Compound, Space group, Case, Method, Remark, Result, expt.
Ta2NbTi2C5, R3m, under biaxial strain of -0.5% in the (0001) plane, PET-MAD-S 1.6 (machine-learned potential), -, average volume per atom 10.7 Å³/atom, -
La4Sb3, I-43d, -, PET-OMat-S (machine-learned potential), -, average volume per atom 32.6 Å³/atom, volume 32.08 Å³/atom (diffraction)
In4AsSb3, R3m, -, DFT-PBEsol, -, enthalpy of formation -0.08 eV atom⁻¹, -
MnBaSb2, I4/mmm, -, DFT-PBEsol, not the ground state; doubtful, electronic density of states near the Fermi level (within about 0.2 eV) 0.788 states/eV per atom, -
Mo4S5Se3, P3m1, -, HSE06@PBE, -, calculated E_gap 1.05 eV, -
Co, Fd-3m, -, DFT-r2SCAN, -, average volume per atom 11.2 Å³/atom, Co (Fm-3m): volume 11.13 Å³/atom (diffraction)
NiTiSi4, F222, -, LAK, -, calculated E_gap 0.00 eV, -
elpasolite BiNaCs2F6, Fm-3m, -, DFT-PBE, -, average volume per atom 20.4 Å³/atom, volume 19.40 Å³/atom (diffraction)